- cubic CaTiO3 (Pm-3m): PBE cell volume per atom 11.8 Å3/atom; vs observed: CaTiO3 (Pnma): volume 11.18 Å³/atom (298 K, diffraction)
- Al1 In3 O6 (R3, no. 146), (0001) biaxial strain, ε = -0.8%: PBEsol cell volume per atom 11.5 Å3/atom
- Sr3HfRuO7 (I4mm), -0.8% biaxial strain in the (001) plane: PBE cell volume per atom 14.1 Å3/atom
- ZrTi5N6 (C2/m), +1% biaxial strain in the (001) plane: PBE cell volume per atom 10.2 Å3/atom